Li₃S in P6₃/m, hexagonal / r2SCAN / computed electronic band gap 0.00 eV
La3Mg2Ag3Cd in Amm2, (102) surface / r2SCAN / surface energy γ 0.87 J m⁻²
scandium orthoborate in Cmc2₁, orthorhombic / r2SCAN / net spin moment 0.00 μ_B/atom
Ga₂Sb₂Te₅ in R3m, rhombohedral / r2SCAN+rVV10 / ΔHf -0.24 eV atom⁻¹
tin difluoride in P42₁2, tetragonal / r2SCAN / V/N 20.9 A^3/atom [measured: SnF2 (P212121): volume = 18.11 Å³/atom (diffraction)]
K2PbO3 in Cmc21 / r2SCAN (remark: without LO-TO splitting) / highest optical phonon frequency at Γ 594 cm-1
BaGa₂SiS₆ in P1, triclinic / HSE06 / computed electronic band gap 3.75 eV [measured: BaGa2SiS6 (trigonal, R3): band gap = 3.75 eV]
Cs₂NiP in P3̄m1, trigonal / r2SCAN+rVV10 / net spin moment 0.00 μ_B/atom
sulvanite-type Cu3TaS4 in P-43m, temperature: 300, bands: hse06, carriers: electrons, doping: 19 / strained cells' stresses (r2SCAN) / longitudinal modulus used as AMSET input 78 GPa
barium metatitanate in P4/mbm, tetragonal / r2SCAN / V/N 13.0 A^3/atom [measured: BaTiO3 (R3m): volume = 12.84 Å³/atom (diffraction)]
K₂HgI₄ in P4̄m2, tetragonal / r2SCAN with spin-orbit coupling / fraction of the CBM spin texture along a single axis (r2SCAN) 50 % / spin splitting at the bottom of the conduction band with the r2SCAN meta-GGA 19 meV / VBM spin splitting (r2SCAN) 0.000 meV / r2SCAN k-linear spin-splitting coefficient at the CBM 0.44 eV Å / linear spin-splitting coefficient at the valence band maximum (r2SCAN) 0.02 eV Å
plumbous iodide in R3m, rhombohedral / r2SCAN+rVV10 / ΔHf -0.65 eV atom⁻¹ [measured: PbI2 (P-3m1): formation enthalpy = -41.9 kcal/mol (298 K)]
LiZr₂GaAl₄ in P4/mmm, tetragonal / PBEsol / V/N 16.7 A^3/atom
PtWN2 in P-6m2 / r2SCAN / lowest optical phonon frequency at Γ 94 cm-1 / ω_max(Γ) without LO-TO splitting 841 cm-1
Ac2MgSnO6 in P21/c / r2SCAN / V/N 13.5 A^3/atom
AcNbO₄ in I4₁/a, tetragonal / r2SCAN+rVV10 / net spin moment 0.00 μ_B/atom
Sc3Zr2S4 in P-3m1 / r2SCAN / density 4.43 g/cm^3 / decomposition energy (negative if stable) 30 meV/atom / atomization energy per atom 5.72 eV atom⁻¹ / DOS(EF) 0.50 per eV per atom
CaLaN₂H in R3m, rhombohedral / r2SCAN / clamped-ion dielectric permittivity ε(∞) 6.29
orthorhombic silicon(IV) selenide / r2SCAN+rVV10 / hole effective mass in the heaviest direction 3.41 m_0 / splitting between the top two valence bands at the VBM 0.84 eV / minimum CB to CB+1 separation ΔE_min around the CBM 1.47 eV / minimum splitting between the top two valence bands near the VBM 0.69 eV
La₄As₃ in I4̄3d, cubic / a learned potential, quasi-harmonic to first order, on a structure that the potential relaxed and DFT didn't / thermal expansion coefficient along the c axis at 300 K from a machine-learned potential 11.5 ×10⁻⁶ K⁻¹
MgCuIn in P-62m / r2SCAN / spectral bandwidth of optical hyperbolicity 0.00 eV / chroma C* 4 / CIELAB L* 88 / a* (+ red, − green) -1 / color coordinate b* -4 / smallest eigenvalue of the plasma frequency tensor 5.92 eV
Ca₃GaN in Pm3̄m, cubic / r2SCAN / net spin moment 0.00 μ_B/atom
FeIrB₄ in Pmm2, orthorhombic / r2SCAN / net spin moment 0.15 μ_B/atom
ThTc2Ge2 in I4/mmm / r2SCAN / ΔHf -0.48 eV atom⁻¹